In experiments on NNb (Fm-3m), the volume is 10.50 Å³/atom (diffraction). At the PBEsol level, cubic NNb [Pm-3m, cubic] shows a mean atomic volume of 12.5 Å³ per atom.

At the r²SCAN+D3(BJ)-ATM level, tetragonal Ca4Pd5Zr [P4/mmm, tetragonal] shows a mean atomic volume of 20.7 Å³ per atom.

According to HSE06, orthorhombic AgAl4Co4Cu3Ni4 [Immm, orthorhombic] (remark: doubtful) has a mean atomic volume of 12.4 Å³ per atom.

At the PBEsol level, tetragonal InSn2Te4 [I-42d, tetragonal] shows a mean atomic volume of 33.2 Å³ per atom.